## PtTiGe2 (No. 26), ε_[010] = -3%, uniaxial
DFT (PBEsol) results
V/N: 16.3 Å3/atom

## TeAsBr (No. 12)
rev-vdW-DF2 results
hole effective mass (harmonic mean over directions): 0.587 m0

## Pb5Ba (No. 191)
DFT (PBEsol) results
E_f: -0.28 eV/atom

## MnCo2Ge (Fm-3m), +1% biaxial strain in the (111) plane
HSE06 hybrid DFT results
D(E) averaged from about 0.2 eV below to about 0.2 eV above E_F: 0.552 states/eV per atom
spin polarization P close to the Fermi level: -43.61 %
largest local magnetic moment (spin contribution): 3.715 μ_B
elastic strain energy: 1.546 meV/atom
avg. in-plane stress (+ = tension): 0.783 GPa
experiment: unstrained MnCo2Ge (Fm-3m): ordered moment 3.25 μB (for Mn, XMCD)

## BiSnIn (No. 62), +1.5% (010) biaxial strain
r2SCAN meta-GGA results
unit cell dimension a: 9.813 Å
length of lattice vector b: 3.239 Å
lattice constant c: 11.32 Å
mass density: 8.168 g/cc
average nearest-neighbour interatomic distance: 3.195 Å
minimum first-shell distance around Bi: 3.173 Å

## Pd2CoSn (F-43m)
DFT (PBEsol) results
calculated band gap: 0.00 eV

## Al2CuCo (No. 123)
DFT (PBEsol) results
D(E) averaged from about 0.2 eV below to about 0.2 eV above E_F: 0.439 states/eV per atom
Fermi-surface average of v_F: 4.996 10⁵ m/s
spin polarization P close to the Fermi level: 2.61 %
largest local magnetic moment (spin contribution): 0.382 μ_B

## Cr2Ti2HfN5 (No. 160), +1.6% (0001) biaxial strain
r²SCAN+rVV10 results
D(E) averaged from about 0.2 eV below to about 0.2 eV above E_F: 0.261 states/eV per atom
spin polarization P close to the Fermi level: -12.70 %
largest local magnetic moment (spin contribution): 2.537 μ_B

## Ni9Co2Pt (No. 123), P = 4 GPa
DFT (PBEsol) results
bulk modulus B: 255 GPa

## K5CsP2 (No. 156)
r2SCAN meta-GGA results
calculated lowest direct band-gap energy E_dir: 0.666 eV

## PbSnFe (No. 46), magnetic moments reversed on every other (100) plane
HSE06 hybrid DFT results
magnetic moment per atom: 0.00 μB/atom

## Sn2As2Se5 (No. 164)
HSE03 results
calculated band gap: 0.26 eV